DFT results

BaZr16C12O8 in #166 was studied in DFT (r2SCAN), where its volume per atom equals 14.8 Å³/atom. Within DFT (r2SCAN), Zr3In2C2 in #166 is found to have a volume per atom of 17.9 Å³/atom. Within DFT (r2SCAN), bismuth oxide in #199 is found to have a volume per atom of 18.1 Å³/atom. Measurements on Bi2O3 (P-421c) find a volume of 16.88 Å³/atom (diffraction). Within r2SCAN+rVV10, CaMgTe2 in #227 is found to have a volume per atom of 28.9 Å³/atom. Mn5Si3-type Y5Si3 was studied in DFT (r2SCAN), where its volume per atom equals 24.8 Å³/atom. BaSrPdTiO6 in #216 was studied in r2SCAN+rVV10, where its volume per atom equals 12.3 Å³/atom. Ba2Zr2O5 in P4/mmm was studied in DFT (r2SCAN), where its volume per atom equals 16.3 Å³/atom. Zr2Sn in #194 was studied in DFT (PBEsol), where its volume per atom equals 21.4 Å³/atom.